r2SCAN run on TiTcNiAl in F-43m finished: Hill-averaged Poisson ratio = 0.267, longitudinal acoustic velocity (polycrystalline average) = 6.895 km/s, transverse acoustic velocity vT in polycrystalline form = 3.887 km/s, θD from the mean sound velocity = 541.6 K
PBEsol run on cadmium lead telluride (Cd3PbTe4) in Pm-3m, no. 221 finished: Hill-averaged Poisson ratio = 0.301, longitudinal acoustic velocity (polycrystalline average) = 3.327 km/s, transverse acoustic velocity vT in polycrystalline form = 1.774 km/s, θD from the mean sound velocity = 193.6 K
HSE12s run on Ta-Ru-Fe-In compound TaRuFeIn in F-43m, no. 216 finished: Hill-averaged Poisson ratio = 0.246, longitudinal acoustic velocity (polycrystalline average) = 5.721 km/s, transverse acoustic velocity vT in polycrystalline form = 3.321 km/s, θD from the mean sound velocity = 444.9 K
HSE06+D3 run on Kr (krypton) in Fm-3m, no. 225 finished: Hill-averaged Poisson ratio = 0.274
r2SCAN run on Nb-Ag compound NbAg7 in Fm-3m, no. 225 finished: Hill-averaged Poisson ratio = 0.372, longitudinal acoustic velocity (polycrystalline average) = 3.898 km/s, transverse acoustic velocity vT in polycrystalline form = 1.759 km/s, θD from the mean sound velocity = 227.4 K
r2SCAN run on davemaoite (monocalcium silicate) in Pm-3m, no. 221 finished: Hill-averaged Poisson ratio = 0.216, longitudinal acoustic velocity (polycrystalline average) = 10.55 km/s, transverse acoustic velocity vT in polycrystalline form = 6.350 km/s, θD from the mean sound velocity = 1001 K; vs expt.: CaSiO3 (wollastonite, P-1): longitudinal speed of sound = 7.48 km/s, transverse speed of sound = 4.26 km/s, Debye temperature = 594 K (from elastic constants)
PBEsol run on TaRuCu4 in F-43m finished: Hill-averaged Poisson ratio = 0.330, longitudinal acoustic velocity (polycrystalline average) = 5.345 km/s, transverse acoustic velocity vT in polycrystalline form = 2.694 km/s, θD from the mean sound velocity = 388.6 K
PBEsol run on Ir-Pd compound IrPd7 in Fm-3m, no. 225 finished: Hill-averaged Poisson ratio = 0.360, longitudinal acoustic velocity (polycrystalline average) = 4.875 km/s, transverse acoustic velocity vT in polycrystalline form = 2.283 km/s, θD from the mean sound velocity = 314.2 K
PBEsol run on Ti-Nb-Mo compound TiNb4Mo in F-43m, no. 216, with the lattice vectors of TiV4Mo finished: Hill-averaged Poisson ratio = 0.410, longitudinal acoustic velocity (polycrystalline average) = 6.951 km/s, transverse acoustic velocity vT in polycrystalline form = 2.720 km/s, θD from the mean sound velocity = 380.6 K
PBEsol run on cubic BaNbO3, at p = 2 GPa finished: Hill-averaged Poisson ratio = 0.276, longitudinal acoustic velocity (polycrystalline average) = 6.955 km/s, transverse acoustic velocity vT in polycrystalline form = 3.870 km/s, θD from the mean sound velocity = 540.2 K
vdW-DF2 run on Ba2AlNbO6 (barium aluminum niobate) in Fm-3m, no. 225 finished: Hill-averaged Poisson ratio = 0.259, longitudinal acoustic velocity (polycrystalline average) = 6.605 km/s, transverse acoustic velocity vT in polycrystalline form = 3.768 km/s, θD from the mean sound velocity = 522.8 K
r2SCAN run on W-Ir-Co compound WIr2Co in Ama2, no. 40 finished: Hill-averaged Poisson ratio = 0.275, longitudinal acoustic velocity (polycrystalline average) = 5.393 km/s, transverse acoustic velocity vT in polycrystalline form = 3.004 km/s, θD from the mean sound velocity = 416.4 K
LDA run on Fe2CoGe in F-43m finished: Hill-averaged Poisson ratio = 0.348, longitudinal acoustic velocity (polycrystalline average) = 6.232 km/s, transverse acoustic velocity vT in polycrystalline form = 3.009 km/s, θD from the mean sound velocity = 455.0 K
PET-OMAD-S (machine-learned potential) run on Pt-In-Ga compound Pt4In3Ga in I4/mmm, no. 139 finished: Hill-averaged Poisson ratio = 0.453, longitudinal acoustic velocity (polycrystalline average) = 3.422 km/s, transverse acoustic velocity vT in polycrystalline form = 1.000 km/s, θD from the mean sound velocity = 132.5 K
vdW-DF2 run on RbCl (rubidium chloride) in Fm-3m, no. 225, with the lattice vectors of KCl finished: Hill-averaged Poisson ratio = 0.366; vs expt.: unstrained RbCl (Fm-3m): Poisson's ratio = 0.297 (isotropic average of measured elastic constants)
r2SCAN run on WCu7 in Fm-3m finished: Hill-averaged Poisson ratio = 0.354, longitudinal acoustic velocity (polycrystalline average) = 4.872 km/s, transverse acoustic velocity vT in polycrystalline form = 2.319 km/s, θD from the mean sound velocity = 337.0 K
PBEsol run on strontium calcium oxide (Sr3CaO4) in Pm-3m, no. 221 finished: Hill-averaged Poisson ratio = 0.234, longitudinal acoustic velocity (polycrystalline average) = 6.225 km/s, transverse acoustic velocity vT in polycrystalline form = 3.670 km/s, θD from the mean sound velocity = 478.8 K
HSE06 run on Sr2YFeO6 in Fm-3m finished: Hill-averaged Poisson ratio = 0.295, longitudinal acoustic velocity (polycrystalline average) = 6.798 km/s, transverse acoustic velocity vT in polycrystalline form = 3.667 km/s, θD from the mean sound velocity = 519.2 K
PBEsol run on PbTe in Fm-3m, on the lattice of InTe finished: Hill-averaged Poisson ratio = 0.303; vs expt.: unstrained PbTe (Fm-3m): Poisson's ratio = 0.26
PBEsol run on V-Mn compound VMn2 in Fd-3m, no. 227 finished: Hill-averaged Poisson ratio = 0.353, longitudinal acoustic velocity (polycrystalline average) = 7.068 km/s, transverse acoustic velocity vT in polycrystalline form = 3.365 km/s, θD from the mean sound velocity = 500.6 K
PBEsol run on titanium gallium selenide (Ti6Ga2Se) in Fm-3m, no. 225 finished: Hill-averaged Poisson ratio = 0.346, longitudinal acoustic velocity (polycrystalline average) = 5.529 km/s, transverse acoustic velocity vT in polycrystalline form = 2.679 km/s, θD from the mean sound velocity = 346.7 K
LDA run on PtBr2 (platinous bromide) in Pa-3, no. 205, with the lattice vectors of PdBr2 finished: Hill-averaged Poisson ratio = 0.440, longitudinal acoustic velocity (polycrystalline average) = 3.674 km/s, transverse acoustic velocity vT in polycrystalline form = 1.203 km/s, θD from the mean sound velocity = 147.5 K
PBEsol run on Zr-W compound Zr5W2 in R-3m, no. 166 finished: Hill-averaged Poisson ratio = 0.362, longitudinal acoustic velocity (polycrystalline average) = 4.101 km/s, transverse acoustic velocity vT in polycrystalline form = 1.908 km/s, θD from the mean sound velocity = 236.2 K
r2SCAN+D3(BJ) run on CSe2 in P42/mnm (remark: doubtful: two programs disagree under rVV10) finished: Hill-averaged Poisson ratio = 0.327